First-principles data

crystal & symmetry & system & method & remark & result & experiment \\
\hline
K2MoF6 & P-3m1 & - & PBEsol & doubtful: two programs disagree under PBEsol & imaginary part of the refractive index at 193 nm 0.725 & - \\
monoclinic CHf$_3$N$_2$ & C2/m & C2/m order with 50% unlike pairs & PET-OMat-S (machine-learned potential) & - & G$_H$ 159.1 GPa; Young's modulus (Voigt–Reuss–Hill average) 393.4 GPa; ν$_H$ 0.236; v$_L$ (polycrystal) 5.882 km s⁻¹; isotropic aggregate V$_S$ 3.458 km s⁻¹; θ$_D$ from the mean sound velocity 498.9 K & - \\
hexagonal CuP$_2$Zr$_6$ & P-62m & - & r²SCAN & - & bulk elastic modulus 132 GPa & - \\
orthorhombic AlV$_3$ & Cmcm & - & LDA & - & theoretical band gap 0.00 eV & AlV3 (phase not stated): band gap 0 eV (a metal, no gap) \\
rhombohedral GeNaP & R3m & - & HSE06 & doubtful: it includes the strain energy of another functional's geometry & formation energy from the elements -0.32 eV/atom & - \\
orthorhombic Cd$_3$STe$_2$ & Imm2 & -1% biaxial strain in the (001) plane & LDA & - & harmonic mean of the directional hole effective masses 0.130 m_e; strain energy per atom 0.907 meV per atom; average in-plane stress (tensile positive) -0.473 GPa & - \\
BaCaAsH & P63mc & - & PBEsol+D3 & - & theoretical band gap 1.62 eV & - \\
tetragonal GeO$_4$V & I-4 & - & HSE06 & - & volume 18.4 Å³ per atom & - \\
orthorhombic AlTi$_5$ & Cmmm & +1.6% biaxial strain in the (001) plane & WC & doubtful: the average over energy may be far from the value at the Fermi level itself, and can even change the other way & mean density of states in a window of roughly ±0.2 eV centred on E$_F$ 1.326 states/eV per atom & - \\
Zn4SSeTe2 & I-42m & - & PET-MAD-S 1.6 (machine-learned potential) & - & elastic constant C$_{44}$ 36.24 GPa; ν$_H$ 0.288; v$_L$ (polycrystal) 4.159 km s⁻¹; isotropic aggregate V$_S$ 2.269 km s⁻¹; θ$_D$ from the mean sound velocity 258.7 K & - \\
cubic MgSn & Pm-3m & - & PBEsol+U & - & mean density of states in a window of roughly ±0.2 eV centred on E$_F$ 0.479 states/eV per atom & - \\
orthorhombic CuFePd$_3$ & Cmcm & - & HISS & doubtful: it relaxed to a cell whose proportions differ from the given one's by over 8% & mean density of states in a window of roughly ±0.2 eV centred on E$_F$ 0.249 states/eV per atom; spin polarization near E$_F$ -10.93 %; largest local magnetic moment (spin contribution) 3.666 μB & - \\
orthorhombic As$_3$GaIn$_4$P$_2$ & Imm2 & - & r²SCAN & - & density 6.361 g/cm^3; mean nearest-neighbor separation 2.719 Å; length of lattice vector a 3.872 Å; unit cell dimension b 5.556 Å; cell parameter along the c axis 19.80 Å; average P-site bond length (6 nearest neighbors) 2.732 Å & - \\
GeTiO3 & Amm2 & - & LDA & - & harmonic mean of the directional hole effective masses 0.688 m_e & - \\
1T-tantalum disulfide & - & - & HSE06 & - & mean density of states in a window of roughly ±0.2 eV centred on E$_F$ 0.374 states/eV per atom; Fermi velocity averaged over the Fermi surface 6.883 10⁵ m/s & - \\
ScGaV2O8 & P-1 & - & PET-OMAD-S (machine-learned potential) & without LO-TO splitting & highest Γ-point phonon frequency 842 1/cm & - \\
monoclinic GeSSnTe & Pm & +3% uniaxial strain along [010] & LDA & - & theoretical minimum direct band gap 0.569 eV & - \\
KLaNb2O6 & C2/m & - & r²SCAN & - & density 4.231 g/cm^3; mean nearest-neighbor separation 2.060 Å; length of lattice vector a 11.94 Å; unit cell dimension b 5.528 Å; cell parameter along the c axis 5.925 Å; β angle of the conventional unit cell 112.7 ° & - \\
tetragonal Ge$_2$O$_7$Pb$_2$Zn & P-42$_1$m & at 3 GPa & PBEsol & - & photon energy at which the absorption coefficient reaches 10 μm⁻¹ 3.616 eV; reflectance at 589 nm 15.56 %; index of refraction at 589 nm 2.303; imaginary part of the refractive index at 589 nm 0.001; index of refraction at 193 nm 1.969; imaginary part of the refractive index at 193 nm 1.125 & - \\
triclinic C$_{38}$H$_{40}$Cl$_6$N$_6$O$_2$S$_2$ & P-1 & at 0.5 GPa & r2SCAN+D3(BJ) & - & volume 10.2 Å³ per atom & C38H40Cl6N6O2S2 (P-1) at ambient pressure: volume 11.05 Å³/atom (173 K, diffraction) \\
TaO2 & P-3m1 & - & r2SCAN+D3(BJ) & - & formation energy from the elements -2.47 eV/atom & - \\
orthorhombic TiOCl (titanium(III) oxychloride) & Pmmn & -0.75% uniaxial strain along [010] & r2SCAN+D3(BJ) & - & maximum distance from Ti to its first-shell neighbors 2.077 Å & - \\
cubic MnGe (manganese monogermanide) & P2$_1$3 & spins tetrahedral & PBEsol & - & length of lattice vector a 4.642 Å; density 8.470 g/cm^3; mean nearest-neighbor separation 2.350 Å & MnGe (B20 (FeSi type), P213): a = 4.795 Å (X-ray powder diffraction) \\
ScGaO3 & P63/mmc & - & LDA & - & conduction-band effective mass 0.28 m_e & - \\
tetragonal GaO$_2$SbSe & P4mm & - & MS2 & - & theoretical band gap 0.75 eV & - \\
cubic CoPdV$_6$ & Pm-3 & - & SCAN & - & mean density of states in a window of roughly ±0.2 eV centred on E$_F$ 1.265 states/eV per atom & - \\
orthorhombic C$_2$HfSiV$_3$ & Cmcm & - & r²SCAN & doubtful & density 7.574 g/cm^3 & - \\
tetragonal CaSr$_4$Zn & P4/mmm & - & HSE06 & - & mean density of states in a window of roughly ±0.2 eV centred on E$_F$ 0.998 states/eV per atom & - \\
trigonal Co$_2$MoSi$_4$W$_2$ & P3m1 & - & PBEsol & without LO-TO splitting & highest Γ-point phonon frequency 366 1/cm & - \\
Al2B3N3P2 & I-4m2 & - & PET-OMat-S (machine-learned potential) & - & elastic constant C$_{44}$ 68.28 GPa; ν$_H$ 0.284; Vickers hardness (empirical model) 13.68 GPa; v$_L$ (polycrystal) 9.759 km s⁻¹; isotropic aggregate V$_S$ 5.360 km s⁻¹; θ$_D$ from the mean sound velocity 825.0 K & - \\
As5P & - & sheet, +1.5% biaxial strain in its plane & PBEsol & without LO-TO splitting & highest Γ-point phonon frequency 363 1/cm & - \\
monoclinic Cu$_2$LaLuO$_5$ & Cm & +1.2% uniaxial strain along [010] & r²SCAN & - & volume 13.0 Å³ per atom & - \\